DFT results

Q: What does optB88-vdW give for the (10-10) facet of Ta2NbC3 (space group No. 164) (5.4 Å thick film) (remark: doubtful)?
A: The work function is 4.1 eV.

Q: What does BEEF-vdW give for a neutral O vacancy in La3GaO (space group C2/m) (30-atom cell)?
A: The density of states within about 0.4 eV of the Fermi level is 1.077 states/eV per atom.

Q: What does HSE06 give for ordered Fr2MgSe1.5S0.5 (space group No. 8)?
A: The mean distance from S to its 2 nearest neighbours is 2.472 Å and the mean distance from Se to its 2 nearest neighbours is 2.613 Å.

Task: estimate the PBEsol result for a ruthenium substitutional on rhodium (site 1 of 3) in Sr2LaRh4Sb3 (space group No. 21) (1 out of 12).
Answer: substitution energy 0.7 eV

Task: estimate the HSEsol result for SrIn2P2 (space group No. 166).
Answer: theoretical smallest direct gap 0.748 eV

Task: estimate the r2SCAN+D3(BJ)-ATM result for an antimony substitutional on calcium in Ca4Al6O13 (space group No. 217) (1 out of 8).
Answer: net spin moment of the cell 1 μB and largest spin moment on one atom 0.238 μB

Q: What does HSE06 give for the (010) surface of MnBiS2Cl (space group Pnma) (5.7 Å film) (remark: not the ground state)?
A: The surface energy is 0.6 J/m².

Q: What does r2SCAN give for Sr6Ca6SnSi5 (space group No. 174)?
A: The volume is 31 Å³ per atom.

Q: What does r2SCAN give for Ba2Au4AlGe3 (space group No. 115)?
A: The density of states within about 0.4 eV of the Fermi level is 0.418 states/eV per atom.

Q: What does r2SCAN+SOC give for the (110) facet of HfZrRuCo (space group No. 216) (4.5 Å thick film)?
A: The surface energy is 2.0 J/m².

Task: estimate the vdW-DF result for the (110) facet of La2Ni3 (space group No. 64) (4.4 Å thick film).
Answer: work function 1.6 eV

In the lab, ZrSe2 (P-3m1) shows an electron affinity of 5.02 eV ((001) face, photoemission threshold minus known band gap).
Task: estimate the r2SCAN+D3(BJ)-ATM result for a nanosheet of ZrSe2 (space group No. 166) (number of layers: 3).
Answer: electron affinity 5.3 eV